DFT results

We ran PBE0 on cesium silver indium chloride double perovskite and found that its calculated smallest direct gap is 3.011 eV.
We ran GW (G0W0 from PBE) on Sc3AlN4 [Cmmm] and found that its calculated smallest direct gap is 1.075 eV.
We ran GW (G0W0 from PBE) on cubic BaZrO3 [Pm-3m] (started as Pm-3m) and found that its calculated smallest direct gap is 4.789 eV. Measurements on BaZrO3 (Pm-3m) find a smallest direct gap of 4.89 eV (cubic perovskite, UV-visible transmittance).
When Tl3SbS3 [R3m] (strained +6.75% in shear between [0001] and [1-100]) is calculated with r2SCAN, the calculated smallest direct gap is 1.429 eV.
When Mg2Pb3S4Se [Imm2] ((001) biaxial strain, ε = +3%) is calculated with rev-vdW-DF2, the calculated smallest direct gap is 1.158 eV.
We ran HSE06 on Sr2PH [P4/mmm] (keeping the Sr2AsH lattice) (remark: doubtful: the step to a band edge, which was taken from another method's bands, may not hold here) and found that its calculated smallest direct gap is 1.303 eV.
When BP (boron phosphide) [P-6m2] is calculated with HSE06@PBE, the calculated smallest direct gap is 1.242 eV. Experimentally, BP (F-43m) has a smallest direct gap of 4.25 eV (film, photo- and electroreflectance).
When ZrTiSn2S8 [C2/m] (-1.2% biaxial strain in the (001) plane) is calculated with HSE03, the calculated smallest direct gap is 0.850 eV.
When Zr3Si3N8 [C2] is calculated with HSE06@PBE, the calculated smallest direct gap is 2.858 eV.
When cubic perovskite strontium titanate (+3% equibiaxial strain in (001), other strain components zero) is calculated with GW (G0W0 from LDA), the calculated smallest direct gap is 3.545 eV. Measurements on unstrained SrTiO3 (perovskite, Pm-3m) find a smallest direct gap of 3.75 eV (ellipsometry).
When In2GaAlO6 [Cm] ((100) biaxial strain, ε = -3.6%) is calculated with r2SCAN, the calculated smallest direct gap is 2.517 eV.
When SnGeC2 [Cm] ((001) biaxial strain, ε = +1%) is calculated with HSE06@PBE, the calculated smallest direct gap is 2.660 eV.